Calculated properties

formula & symmetry & system & theory & remark & average volume per atom [Å³/atom] & lab value \\
\hline
V₂CrFe & Fm-3m & - & r2SCAN+rVV10 & doubtful: a missing or small moment may come from starting with too little spin, or none & 11.7 & - \\
Ag₅Si & Amm2 & +2% uniaxial strain along [100] & DFT (PBEsol) & - & 16.4 & - \\
Zr₃Ni₄Ge₂Si₂ & Immm & - & HSE06 hybrid DFT & - & 14.4 & - \\
Al₂Ga₂SSe₅ & Cm & - & rev-vdW-DF2 & - & 22.3 & - \\
stannite copper cadmium germanium selenide & I-42m & -2% biaxial strain in the (001) plane & PBEsol+D3(BJ) & - & 21.7 & - \\
SrGa6 & Pm-3m & - & DFT-LDA & - & 28.8 & - \\
theta-Al₂Cu & I4/mcm & - & HSE06 hybrid DFT & - & 14.8 & volume 14.96 Å³/atom (diffraction) \\
V₄WIn₃ & P4/mmm & - & DFT (PBEsol) & - & 16.2 & - \\
HfMgTi₂Bi₂ & I4mm & - & DFT (PBEsol) & - & 21.9 & - \\
IrAlO₄ & I4₁md & at 10 GPa & SevenNet-0 (machine-learned potential) & - & 9.7 & - \\
TaRh & P4/mmm & - & BEEF-vdW & - & 16.1 & - \\
CsKMoBr6 & F-43m & - & r2SCAN meta-GGA & - & 33.3 & - \\
Pt₆InAl & P4/mmm & - & DFT (PBEsol) & - & 15.2 & - \\
BaV3O8 & C2/m & - & SevenNet-0 (machine-learned potential) & - & 15.9 & - \\
Cr₇Ge & Pm-3 & -2% biaxial strain in the (111) plane & HSE06 hybrid DFT & - & 11.3 & - \\
CsK₅Sb₂ & P3m1 & - & DFT (PBEsol) & - & 43.8 & - \\
In₂B₂NAs₃ & Amm2 & - & optB88-vdW & - & 18.8 & - \\
GeSnSTe & P4/mmm & - & DFT (PBEsol) & - & 25.3 & - \\
La₂CoCuGe₂ & P-6m2 & - & PET-OMat-S (machine-learned potential) & - & 21.7 & - \\
Co₂Pt₂NiAl & C2/m & +1.5% uniaxial strain along [001] & DFT (PBEsol) & - & 12.6 & - \\
cesium hexafluorosilicate & Fm-3m & - & r2SCAN meta-GGA & - & 19.5 & volume 19.52 Å³/atom (diffraction) \\
TiMnV₄Mo₂ & Pmmn & -1.6% biaxial strain in the (001) plane & DFT (PBEsol) & - & 13.4 & - \\
La₂PtAs₂ & P6₃/mmc & +3% biaxial strain in the (0001) plane & r2SCAN meta-GGA & - & 26.3 & - \\
Y2BiSbO6 & R3 & - & DFT (PBEsol) & - & 15.9 & - \\